compound & symmetry & case & method & remark & result & measured \\
\hline
InGa$_{2}$AlO$_{6}$ & R3 & ε$_{biax}$ = -1.2% in the (0001) plane & PBEsol & - & CBM effective mass 0.25 m₀ & - \\
Zr$_{5}$Al$_{2}$C$_{3}$ & R$\bar{3}$m & - & LAK & - & volume per atom 16.9 Å³ per atom & - \\
Sr$_{2}$HfTiO$_{6}$ & Pmm2 & ε$_{biax}$ = -3% in the (001) plane & PBEsol & doubtful & direction-averaged hole mass m$_{h}$ (harmonic mean) 1.379 m₀ & - \\
GeS & Cmcm & - & rev-vdW-DF2 & - & volume per atom 20.2 Å³ per atom & GeS (Pnma): volume = 20.54 Å³/atom (diffraction) \\